Computed values

Calculations on rhombohedral Zr2HfS6 in R-3, no. 148 with N12-SX yield a computed electronic band gap of 2.0 eV.

Calculations on the (010) surface of Au2Al in Cmc21 (4.4 Å film) with GGA-PBEsol yield a computed electronic band gap of 0.0 eV. Experimentally, bulk Au2Al (phase not stated) has a band gap of 0 eV (metallic, no gap).

Calculations on a (100)-oriented tetragonal Ni3Pt surface in I4/mmm, no. 139 (t_film = 7.2 Å) with HSE06 yield a computed electronic band gap of 0.0 eV.

With GGA-PBEsol, we obtain for a (100)-oriented tetragonal CuNiPtTa surface in I-4m2, no. 119 (t_film = 5.7 Å) a computed electronic band gap of 0.0 eV.

With r²SCAN, we obtain for tetragonal Ge3Si in I-42d, no. 122 a computed electronic band gap of 0.8 eV.

Calculations on a 2D sheet of rhombohedral HfS2 in R-3m, no. 166 (2-layer) with GW (G₀W₀@HSE06) yield a computed electronic band gap of 2.6 eV. Experiment gives bulk HfS2 (P-3m1) a band gap of 1.7 eV.

Calculations on O′3-type Na3SbCo2O6 with HISS (remark: doubtful: the result may owe much to the strain of another method's geometry) yield a computed electronic band gap of 4.4 eV.

Calculations on monoclinic VCoO4 in C2/m, no. 12 with GGA-PBEsol yield a computed electronic band gap of 0.5 eV.

Calculations on V2Ti2O7 in P-1 with LDA yield a computed electronic band gap of 0.4 eV.

Calculations on monoclinic Ga3AlIn6P10 in Pm, no. 6 with PBE0-1/3 yield a computed electronic band gap of 2.8 eV.

Calculations on a (001) slab of Ga2Ir4SrGe4 (~9 Å thick, indexed on the ordered crystal's axes) with HSE06 yield a computed electronic band gap of 0.0 eV.

Calculations on a (0001)-oriented trigonal Pd6La2B surface in P-3m1, no. 164 (t_film = 21.2 Å) with HSE06 yield a computed electronic band gap of 0.0 eV.

With LDA, we obtain for MgPbTeSe in P-1 a computed electronic band gap of 0.6 eV.

With GGA-PBEsol, we obtain for a (100)-oriented orthorhombic SnPtS surface in Pca21, no. 29 (t_film = 15.3 Å) (remark: doubtful: the gap is so narrow that the bands may be crossed or inverted) a computed electronic band gap of 0.1 eV.

With r²SCAN, we obtain for orthorhombic NiTi2 in Fmmm, no. 69 a computed electronic band gap of 0.0 eV.

Calculations on a 2D sheet of monoclinic MnGeCl4 in C2/m, no. 12 (1-layer-thick film) with PBEsol+DMFT yield a computed electronic band gap of 3.9 eV.

Calculations on CdTiTeO6 in P312 with GW (G₀W₀@PBEsol) yield a computed electronic band gap of 3.9 eV.

With HISS, we obtain for the (010) surface of InMnF3 in Ama2 (13.5 Å film) (remark: not the ground state) a computed electronic band gap of 3.8 eV.

With r²SCAN+SOC, we obtain for a (100)-oriented monoclinic IrCaB surface in C2/m, no. 12 (t_film = 10.5 Å) a computed electronic band gap of 0.0 eV.

With HISS, we obtain for a (100) slab of Hf2Te (approximately 8 Å thick, with Ti on the outermost Hf sites) a computed electronic band gap of 0.0 eV.

With HISS+SOC, we obtain for a sheet of TiSnPtSe6 in P312 (4 layers) a computed electronic band gap of 1.1 eV.

Calculations on rhombohedral Ni4Pd2Pt in R3m, no. 160 with r²SCAN+rVV10 yield a computed electronic band gap of 0.0 eV.

With r²SCAN+D3(BJ)-ATM+SOC, we obtain for a (110)-oriented MnP-type ZrTe surface in Pnma, no. 62 (t_film = 6.7 Å) a computed electronic band gap of 0.0 eV.

With AM05, we obtain for tetragonal Y3Ge2 in P4/mbm, no. 127 a computed electronic band gap of 0.0 eV.